Simulation summary

r2SCAN run on Zn4S3Se (Pm), +1.5% uniaxial strain along [001] finished: volume = 20.5 Å³ per atom
PBEsol run on CoF8Mg3 (Cmmm), +1% (100) biaxial strain finished: volume = 11.2 Å³ per atom
revTPSS run on SnS2 (stannic sulfide) (Fd-3m) finished: volume = 23.5 Å³ per atom
MACE-MPA-0 (machine-learned potential) run on SrZr3O6 (P4/mmm) finished: volume = 14.5 Å³ per atom
AM05 run on Li2MnN2 (P-3m1) finished: volume = 8.3 Å³ per atom
PBE run on Si4Ti3W (Pmm2), +1% (001) biaxial strain finished: volume = 15.1 Å³ per atom
PBEsol run on Ag2Se (disilver selenide) (Pn-3m) finished: volume = 29.2 Å³ per atom; vs expt.: Ag2Se (P212121): volume 19.80 Å³/atom (diffraction)
PET-OMAD-S (machine-learned potential) run on HfO8Ti3 (Cmmm) finished: volume = 10.8 Å³ per atom
PBEsol run on Al4GaP5 (R3m), +2% (0001) biaxial strain finished: volume = 21.0 Å³ per atom
rigid-ion Morse (force field) run on orthorhombic barium metatitanate, -1.5% uniaxial deformation along [001] (remark: doubtful) finished: volume = 12.7 Å³ per atom; vs expt.: unstrained BaTiO3 (Amm2): volume 12.85 Å³/atom (diffraction)
PBE run on Co3Ni2Si10 (C2/m), -1% uniaxial deformation along [010] finished: volume = 12.9 Å³ per atom
PET-OMAD-S (machine-learned potential) run on InGaN2 (P3m1) finished: volume = 13.4 Å³ per atom